formula; space group; case; functional; remark; result; experiment
ZrSnS₂Se₂; Cm, #8; -; rVV10; -; density of states within about 0.2 eV of the Fermi energy 0.220 states/eV per atom; -
SrPbMgH₆; P3m1, #156; +3.6% shear deformation between [0001] and [11̄00]; hybrid DFT (HSE06); -; computed energy band gap 2.09 eV; -
MnNi₂Ga; P4/mmm, #123; -; DFT (PBEsol); -; "density of states within about 0.2 eV of the Fermi energy 0.500 states/eV per atom; mean Fermi velocity ⟨vF⟩ 3.442 10⁵ m/s; degree of spin polarisation around EF -39.22 %; largest local magnetic moment (spin contribution) 3.300 Bohr magnetons; magnetocrystalline anisotropy energy (positive for an easy axis) -0.022 meV/atom; MCA energy density (+ easy axis, − easy plane) -0.297 MJ/m³"; "MnNi2Ga (martensite): magnetic anisotropy constant = 0.117 MJ/m³; MnNi2Ga (phase not stated): ordered moment = 2.8 μB (for Mn, 100 K, polarised neutron diffraction)"
CO₂; Pbcn, #60; at p = 6 GPa; r2SCAN+D3(BJ); -; "a-axis length 4.364 angstrom; lattice parameter b 5.651 angstrom; c-axis length 5.275 angstrom; ρ 2.247 g/cm^3; average nearest-neighbor distance ⟨dNN⟩ 1.157 angstrom"; CO2 (solid, Pa-3) at ambient pressure: density = 1.627 g/cm³ (143 K)
CdPb₃Zn₄Se₈; P3m1, #156; in the CdHg₃Zn₄Se₈ lattice; CAM-B3LYP+SOC; -; computed minimum direct energy gap 3.417 eV; -
Mg₂LaBiO₆; R3, #146; -; hybrid DFT (HSE06); -; E_form -2.32 eV atom⁻¹; -
ZnMoO₄; Cmcm, #63; -; WC; doubtful; me* 3.42 m0; -
FeB; P6̄m2, #187; +0.75% axial strain in the [11̄00] direction; r2SCAN+rVV10; -; V/N 8.0 Å³/atom; unstrained FeB (Pnma): volume = 8.23 Å³/atom (300 K, diffraction)
WFe₃; P4/mmm, #123; -; PBEsol+SOC; -; magnetic moment 1.52 μ_B/atom; -
Ni₃Cu₂Ga; Cmmm, #65; +3% axial strain in the [001] direction; MACE-MPA-0 (machine-learned potential); -; "total energy per atom referenced to zero strain 2.701 meV/atom; stress along the uniaxial loading direction (positive for tension) 2.541 GPa"; -
LiMgRh₈Zn₂Ga₄; I4/mmm, #139; -; DFT (PBEsol); -; E_form -0.60 eV atom⁻¹; -
Hf₅Fe; C2/m, #12; +1.5% uniaxial deformation along [001], cell otherwise fixed; DFT (PBEsol); -; "density of states within about 0.2 eV of the Fermi energy 1.074 states/eV per atom; total energy per atom referenced to zero strain 2.070 meV/atom; stress along the uniaxial loading direction (positive for tension) 2.382 GPa"; -